How well do first-principles methods describe SrMn2As2 (P-3m1)?

Lattice constant a
- calculated, MS2: 4.242 Å
- calculated, PBE: 4.221 Å
- calculated, BLYP: 4.319 Å
- calculated, HSE06: 4.343 Å
- calculated, PBEsol: 4.114 Å
- calculated, LDA: 3.997 Å
- calculated, optB86b-vdW: 4.18 Å
- calculated, PBE0: 4.342 Å
- calculated, r²SCAN: 4.293 Å
- calculated, r²SCANh: 4.324 Å
- calculated, RPBE: 4.307 Å
- calculated, AM05: 4.123 Å
- calculated, PBE+D3: 4.151 Å
- calculated, vdW-DF-cx: 4.158 Å
- measured: 4.296 Å (trigonal CaAl2Si2-type, 300 K, hexagonal setting, powder XRD Rietveld)
- measured: 4.29 Å (trigonal, corrugated honeycomb Mn layers, single crystal, 5 K, single-crystal neutron diffraction)
- measured: 4.306 Å (X-ray diffraction)

Lattice constant c
- calculated, revPBE: 7.334 Å
- calculated, LDA: 7.107 Å
- calculated, r²SCAN+rVV10: 7.24 Å
- calculated, r²SCAN: 7.276 Å
- calculated, HSE06: 7.32 Å
- calculated, BEEF-vdW: 7.308 Å
- calculated, r²SCANh: 7.296 Å
- calculated, PBE0: 7.315 Å
- calculated, PBE: 7.273 Å
- calculated, vdW-DF3-opt2: 7.206 Å
- calculated, rev-vdW-DF2: 7.216 Å
- calculated, vdW-DF-cx: 7.186 Å
- calculated, B3LYP: 7.398 Å
- calculated, PBEsol: 7.175 Å
- measured: 7.24 Å (trigonal, corrugated honeycomb Mn layers, single crystal, 5 K, single-crystal neutron diffraction)
- measured: 7.315 Å (X-ray diffraction)
- measured: 7.3 Å (trigonal CaAl2Si2-type, 300 K, hexagonal setting, powder XRD Rietveld)